DFT results

Compound, Space group, Case, observed, Theory, Result
Cs1 H2 K1 Pt1, R3m, on the lattice of CsRbPtH2, -, r²SCAN, theoretical smallest direct gap 2.513 eV
C1 Mg1 N2, P6_3/mmc, -, -, B3LYP, theoretical smallest direct gap 5.792 eV
Pt1 S2, R-3m, -2.4% biaxial strain in the (0001) plane, -, evGW0@r2SCAN, theoretical smallest direct gap 1.793 eV
Ag1 O1 S1 Y1, R-3m, -, -, GAM, theoretical smallest direct gap 1.191 eV
Mg1 Te6 Zn5, P3m1, -, -, LDA, theoretical smallest direct gap 1.495 eV
Au2 K1 P1 Se4, I222, at 6 GPa, -, GW (G₀W₀@r2SCAN), theoretical smallest direct gap 0.731 eV
H6 Na1 Os1 Sc1, F-43m, at 8 GPa, -, M11-L, theoretical smallest direct gap 3.537 eV
ordered Cd0.6Mg0.4Te, R3m, -, "Cd0.6Mg0.4Te (alloy, F-43m): band gap 2.35 eV (film, 5 K)", optB88-vdW, theoretical smallest direct gap 0.976 eV
Rb2BiSbO4, C2, -1.5% uniaxial strain along [100], -, optPBE-vdW, theoretical smallest direct gap 2.010 eV
ordered ZnS0.5Te0.5, P3m1, +1.5% uniaxial strain along [0001], -, HSE06, theoretical smallest direct gap 1.162 eV
Ag2 Cu2 Te4 Ti1, I-42m, +0.75% biaxial strain in the (001) plane, -, r2SCAN+rVV10, theoretical smallest direct gap 1.230 eV
As4 Ge1 Hf1 Sn2, Cm, -, -, DD-RSH-CAM, theoretical smallest direct gap 1.052 eV
Sr2ThS4, Cmmm, -, -, MGGAC, theoretical smallest direct gap 3.585 eV
Ge1 N2 Zn1, R-3m, -, Ge1 N2 Zn1 (Pna21): band gap 3.3 eV (approximate value), DSH, theoretical smallest direct gap 2.614 eV
Be1 Se4 Zn3, R3m, -, -, GGA-PBEsol, theoretical smallest direct gap 1.656 eV
Mg1 O6 Sc2 Sn1, R3, -, -, LDA, theoretical smallest direct gap 3.899 eV
Ga2 N1 P1, P-4m2, -, -, HSE06, theoretical smallest direct gap 1.393 eV
Br1 Li2 N3, P4/mbm, -, -, HSE06, theoretical smallest direct gap 4.513 eV
Be2 O4 Pd1, Cmmm, -, -, HSE06, theoretical smallest direct gap 3.590 eV
ordered In0.375Ga0.625P, P3m1, -, -, HSE06, theoretical smallest direct gap 1.498 eV
Mg1 Se2 Sn1, P6_3mc, "+1.6% uniaxial strain along [1-100], other dimensions held", -, rVV10, theoretical smallest direct gap 1.384 eV
Be2 Mg1 S2 Se1, Cc, +2.4% uniaxial strain along [001], -, HSE06, "theoretical smallest direct gap 4.006 eV; energy relative to the unstrained cell 3.265 meV/atom; uniaxial stress, positive in tension 2.463 GPa"
Be7 Cd1 S5 Se3, P3m1, +1.5% biaxial strain in the (0001) plane, -, HSE06, theoretical smallest direct gap 3.189 eV
Al1 Ca1 H1 Sn1, P3m1, -, -, GGA-PBEsol, theoretical smallest direct gap 1.202 eV